{"compound": "hcp Co", "space_group": "P63/mmc", "system": "j: 1.25, double counting: fixed, kelvin: 600", "method": "r2SCAN+DMFT at 600 K with J = 1.25 eV and a fixed double counting, paramagnetic", "calculated paramagnetic-phase band gap from dynamical mean-field theory [eV]": 0.0, "maximum single-axis long-lived local moment of the paramagnetic phase from DMFT [Bohr magnetons]": 0.82, "largest DMFT instantaneous on-site magnetic moment (z component) [Bohr magnetons]": 1.67, "experimental value": "Co (P63/mmc): band gap 0 eV (a metal, no gap)"}
{"compound": "Zr4Co2In5", "space_group": "P2/m", "system": "(20-1) surface, no spin", "method": "DFT (PBEsol)", "surface energy per unit area [J m⁻²]": 1.35}
{"compound": "Sr7GeNb16O32", "space_group": "Cm", "method": "r2SCANh", "calculated band gap [eV]": 0.69}
{"compound": "Ga3InO6", "space_group": "P-1", "system": "(010) surface", "method": "the study of adsorption in HSE06+D4 (starting from r2SCAN's structures)", "adsorption energy E_ads of OH calculated using HSE06 with the D4 dispersion correction [eV]": 2.33}
{"compound": "Hf2InGa2", "space_group": "P4/mbm", "method": "r2SCAN meta-GGA", "density [g/cm3]": 10.80, "cohesion energy [eV per atom]": 4.57, "D(EF) [per eV per atom]": 0.309}
{"compound": "Co5CrTi6", "space_group": "Cmmm", "method": "r2SCAN meta-GGA", "G-modulus [GPa]": 86, "Young's modulus [GPa]": 219}
{"compound": "ZnCdS2", "space_group": "P-4m2", "system": "carriers: electrons", "method": "HSE06 hybrid DFT", "min[E_CB2(k) − E_CB1(k)] for k near the CBM (HSE06, up to 5 eV) [eV]": 1.91}
{"compound": "calcio-olivine (Ca2SiO4)", "method": "the study of doping limits (r2SCAN, against HSE06's band edges)", "E_CBM − E_pin for n-type doping [eV]": 0.00, "Fermi-level limit for hole doping, measured upward from the top of the valence band [eV]": 0.61}
{"compound": "Mo5V", "space_group": "Cmmm", "method": "r2SCAN meta-GGA", "magnetic moment [μ_B/atom]": 0.00}
{"compound": "ZnPtTb2", "space_group": "P21/m", "system": "Va_Zn^0", "method": "r2SCAN meta-GGA", "remark": "4f moments left out", "change in total supercell magnetisation on introducing a vacancy [Bohr magnetons]": 0.00}
{"compound": "PdMnGe", "space_group": "P-62m", "system": "(10-11) surface", "method": "r2SCAN meta-GGA", "work function [eV]": 4.40}
{"compound": "CrSr2O4", "space_group": "I4/mmm", "method": "r2SCAN+U", "average volume per atom [Å³ per atom]": 13.0, "experimental value": "CrSr2O4 (Pna21): volume 14.80 Å³/atom (diffraction)"}
{"compound": "ZrGe2O6", "space_group": "Pbcn", "method": "r2SCAN meta-GGA", "E_form [eV per atom]": -2.44}
{"compound": "AlZnAg", "space_group": "Amm2", "method": "r2SCAN meta-GGA", "bulk modulus [GPa]": 99}
{"compound": "AlTaO4", "space_group": "Pbcn", "system": "ion: H, by: interstitial, directions: 3", "method": "a learned potential (on structures that it relaxed and DFT didn't)", "3D migration barrier of interstitial H (machine-learning potential) [eV]": 1.567}
{"compound": "Ni7Ru", "space_group": "Fm-3m", "system": "interstitial He", "method": "OFR2", "remark": "in a cell of 16 atoms", "single-atom helium binding energy in the host [eV]": -4.44, "relaxation volume of one He interstitial [Å³]": 8.2}
{"compound": "Rh3Mg2Y", "space_group": "P-3m1", "system": "(11-20) surface, sites: 2", "method": "RPA, on RPBE's structures", "RPA adsorption energy of CO [eV]": -1.83}
{"compound": "Al2Co2Si", "space_group": "P-3m1", "system": "(0001) surface, NM calculation", "method": "r2SCAN meta-GGA", "surface energy per unit area [J m⁻²]": 2.01}
{"compound": "Ga5CuSc", "space_group": "P4/mmm", "system": "(102) surface", "method": "r2SCAN meta-GGA", "surface energy per unit area [J m⁻²]": 0.89}
{"compound": "Ti6N", "space_group": "R-3", "method": "r2SCAN meta-GGA", "magnetic moment [μ_B/atom]": 0.00}
{"compound": "Zn5Li2Si5O16", "space_group": "P1", "system": "(1-10) surface", "method": "r2SCAN+U", "remark": "may be polar", "surface energy per unit area [J m⁻²]": 1.06}
{"compound": "CuPdV3", "space_group": "P4/nmm", "method": "r2SCAN meta-GGA", "density [g/cm3]": 8.02, "energy relative to the most stable decomposition products [meV per atom]": 3, "cohesion energy [eV per atom]": 4.53, "D(EF) [per eV per atom]": 0.73}
{"compound": "olivine-type Mg2SiS4", "method": "r2SCAN meta-GGA", "splitting between the lowest and next conduction bands at the conduction band minimum [eV]": 0.67, "minimum VB1–VB2 splitting over states near the VBM [eV]": 0.12, "effective hole mass mh* along the direction of smallest mass [m_e]": 0.85, "largest principal effective mass of holes [m_e]": 2.08, "energy separation between the VBM and the opposite-spin valence band edge [eV]": 0.00, "energy separation to the next band at the valence band maximum [eV]": 0.21}
{"compound": "Zr3P", "space_group": "P42/n", "system": "(510) surface", "method": "DFT (PBEsol)", "work function [eV]": 3.49}
{"compound": "Ni8GeSi7", "space_group": "P-1", "system": "S_i", "method": "r2SCAN meta-GGA", "relaxation volume of one S interstitial [Å³]": 24.7, "total magnetic moment of the cell with one extra S atom relative to the pristine cell [Bohr magnetons]": 0.00}
{"compound": "Sn4In8Cd3CoAs16", "space_group": "I-4m2", "method": "r2SCAN+rVV10", "G-modulus [GPa]": 28, "Young's modulus [GPa]": 72}
{"compound": "VTaB4", "space_group": "P6/mmm", "method": "r2SCAN+rVV10", "density [g/cm3]": 9.01, "energy relative to the most stable decomposition products [meV per atom]": 31, "cohesion energy [eV per atom]": 7.16, "D(EF) [per eV per atom]": 0.36}
{"compound": "MnNiSi", "space_group": "Pnma", "method": "r2SCAN meta-GGA", "density [g/cm3]": 6.56, "energy relative to the most stable decomposition products [meV per atom]": -70, "cohesion energy [eV per atom]": 4.71, "D(EF) [per eV per atom]": 0.24}
{"compound": "murdochite-type MnNi6O8", "system": "(100) surface", "method": "HSE06, as a correction to r2SCAN+U", "HSE06 electron affinity [eV]": 3.02, "HSE06 depth of the valence band maximum below the vacuum level [eV]": 6.43}
{"compound": "HfPt2Si", "space_group": "Cmcm", "system": "(112) surface", "method": "RPBE", "adsorption energy of CO calculated with the RPBE functional [eV]": -0.939}
{"compound": "Sn3Be8MnSi4P16", "space_group": "I-4", "method": "r2SCAN meta-GGA", "remark": "the magnetic order is undecided", "magnetic moment [μ_B/atom]": 0.09}
{"compound": "CdSe", "space_group": "P63mc", "method": "r2SCAN+rVV10", "density [g/cm3]": 5.60, "energy relative to the most stable decomposition products [meV per atom]": -376, "cohesion energy [eV per atom]": 2.74, "experimental value": "CdSe (hexagonal, class 6mm, P63mc): density 5.68 g/cm³"}